At the DFT (r2SCAN) level, ordered Cs<sub>0.5</sub>Rb<sub>0.5</sub>VN<sub>2</sub> (space group F-43m) shows a volume of 18 Å³/atom.
At the DFT (r2SCAN) level, LaAgNiZn (space group R3m) shows a volume of 20 Å³/atom.
At the hybrid DFT (HSE06) level, CsSnFBr<sub>2</sub> (space group P2<sub>1</sub>/m) (external pressure of 6 GPa) shows a volume of 26 Å³/atom.
At the DFT (r2SCAN) level, Ga2AlPSb2 (space group I-4m2) shows a volume of 21 Å³/atom.
At the DFT (r2SCAN) level, Rb2CsKAg4Te4 (space group C2/m) shows a volume of 35 Å³/atom.
At the rVV10 level, HfTh<sub>2</sub>O<sub>3</sub>I<sub>6</sub> (space group Cm) shows a volume of 28 Å³/atom.
At the PET-MAD-S 1.6 (machine-learned potential) level, ZrTa<sub>2</sub>NbB<sub>4</sub> (space group Pmm2) shows a volume of 12 Å³/atom.
According to PET-OMat-S (machine-learned potential), ZrMo2N3 (space group P4/nmm) has a volume of 11 Å³/atom.
According to DFT (PBEsol), lanthanum niobate (space group I4<sub>1</sub>/a) has a volume of 14 Å³/atom. In the lab, LaNbO4 (C2/c) shows a volume of 13.85 Å³/atom (diffraction).
According to DFT (PBEsol), ordered K<sub>0.5</sub>Na<sub>0.5</sub>Se<sub>3</sub>At (space group R3) has a volume of 38 Å³/atom.
According to SevenNet-0 (machine-learned potential), HfV<sub>3</sub>O<sub>8</sub> (space group Immm) has a volume of 11 Å³/atom.
According to DFT (r2SCAN), Sc<sub>3</sub>MoRu<sub>4</sub> (space group P4/mmm) has a volume of 16 Å³/atom.
At the HSE03+SOC level, BaPd<sub>2</sub>P<sub>2</sub> (space group P4/mmm) shows a volume of 21 Å³/atom.
According to hybrid DFT (HSE06), BaScMg2In2 (space group P-3m1) has a volume of 29 Å³/atom.
At the DFT (PBEsol) level, MgPb<sub>2</sub>SSe<sub>2</sub> (space group P3m1) shows a volume of 25 Å³/atom.
At the OFR2 level, AgIr<sub>7</sub> (space group P4/mmm) shows a volume of 14 Å³/atom.
At the hybrid DFT (HSE06) level, Sc<sub>2</sub>ZnO<sub>4</sub> (space group R3m) shows a volume of 12 Å³/atom.
According to BEEF-vdW, SnGe<sub>2</sub>C (space group R3m) (external pressure of 6 GPa) has a volume of 19 Å³/atom.
At the MACE-MPA-0 (machine-learned potential) level, K<sub>2</sub>Li<sub>4</sub>BiSb (space group Pmm2) (-2.25% uniaxial strain parallel to [001]) shows a volume of 28 Å³/atom.
According to DFT (r2SCAN), Ba<sub>3</sub>SrNb<sub>2</sub>O<sub>9</sub> (space group P-3m1) ((10-10) plane strained biaxially by -1.5%) has a volume of 15 Å³/atom. In experiments on unstrained Ba3SrNb2O9 (P63/mmc), the volume is 16.33 Å³/atom (diffraction).
According to CAM-B3LYP, BaCaF2 (space group R-3m) (-0.8% uniaxial strain along [11-20]) has a volume of 26 Å³/atom.
According to optB86b-vdW, TiSnPtSe6 (space group P312) has a volume of 24 Å³/atom.
At the DFT (PBEsol) level, Al2PAs (space group R-3m) (+1.6% biaxial strain in the (0001) plane) shows a volume of 17 Å³/atom.
According to DFT (r2SCAN), Cu<sub>2</sub>HgGeSe<sub>2</sub>Te<sub>2</sub> (space group Fmm2) ((010) plane strained biaxially by +1.6%) has a volume of 26 Å³/atom.